Computed values

Calculations on baddeleyite-type TiO2 (P21/c) (at 10 GPa) with GGA-PBEsol yield a calculated band gap of 2.09 eV. Experiment gives TiO2 (phase not stated) at ambient pressure a band gap of 3.2 eV. With r²SCAN, we obtain for SnSiO4 (P2) a calculated band gap of 2.84 eV. Calculations on Al3GaN4 (Pm-3m) (+2.25% biaxial strain in the (001) plane, other dimensions held) with GGA-PBE yield a calculated band gap of 1.34 eV. In the lab, Al0.75Ga0.25N (alloy, wurtzite, P63mc) shows a band gap of 5.25 eV (film, 300 K, deep-UV photoluminescence). Calculations on Sr2Pd2In (C2/c) (+3% isotropic strain within the (100) plane) with LDA yield a calculated band gap of 0.00 eV. Calculations on tetragonal K2SnCl6 (P4/mnc) (-3% uniaxial strain along [001]) with GGA-PBE yield a calculated band gap of 2.62 eV. Calculations on Ga2SeS (P-6m2) (-3.6% isotropic strain within the (0001) plane) with GLLB-SC yield a calculated band gap of 2.78 eV. Calculations on LiLaZnAs2 (Pmmm) (pressure: 5 GPa) with r²SCAN yield a calculated band gap of 0.00 eV. With revPBE, we obtain for Ge2Ga2Te5 (Cm) a calculated band gap of 0.00 eV. Calculations on Cs2NaBiI6 (Fm-3m) (+1.5% biaxial strain in the (111) plane) with GLLB-SC yield a calculated band gap of 3.99 eV. Calculations on Mg2SSe (R3m) with LDA yield a calculated band gap of 2.50 eV. Calculations on Zr4NbN5 (Immm) with GGA-PBE yield a calculated band gap of 0.00 eV. Calculations on hcp Co (pressure: 6 GPa) with vdW-DF-cx yield a calculated band gap of 0.00 eV. Experiment gives Co (P63/mmc) at ambient pressure a band gap of 0 eV (a metal, no gap).